compound  space group  system  experiment  theory  remark  result
Sb2SiO5  P-421m  -  -  DFT-PBE  -  E_form -1.8 eV/atom
SrSiB2O6  Cc  -  -  DFT-PBE  -  net spin moment 0.0 μB per atom
V4Mo3Cr2Sn  Cm  -  -  DFT-PBE  -  bulk modulus B_0 207 GPa
Ni4SiP3  Pm  no spin  -  DFT (r2SCAN)  -  E_form -0.4 eV/atom
MgMnGe  P4/nmm  -  -  DFT-PBE  -  elastic shear modulus 51 GPa; tensile modulus 127 GPa
Y2NbSiN5  Ima2  -  -  DFT (r2SCAN)  -  theoretical minimum direct energy gap 1.60 eV
Mn2TeO6  P-31c  -  Mn2TeO6 (trirutile, P42/mnm): density = 5.72 g/cm³ (powder, X-ray density)  r2SCAN+rVV10  -  density ρ 5.63 g/cc; ΔE vs. competing phases 52 meV atom⁻¹; atomization energy per atom 4.65 eV/atom
M'-LuTaO4  P2/c  -  -  r2SCAN+rVV10  -  E_form -3.6 eV/atom
La2MgAl2  Cmmm  -  -  DFT (r2SCAN)  -  density ρ 4.25 g/cc; atomization energy per atom 3.68 eV/atom; total density of states (TDOS) at E_F 1.09 per eV per atom
Mg(ClO4)2·2H2O  C2/m  -  formation enthalpy = -291.3 kcal/mol for Mg(ClO4)2(H2O)2 (298 K)  r2SCAN+D3  -  E_form -0.8 eV/atom
BaTiO3 (barium titanium oxide)  P41  -  BaTiO3 (P4mm): highest zone-centre phonon = 515 cm⁻¹ (single crystal, Raman)  DFT (r2SCAN)  without LO-TO splitting  highest optical phonon frequency at Γ 739 cm^-1
Rb3Bi2Br9  R3  -  -  DFT (r2SCAN)  -  E_form -1.3 eV/atom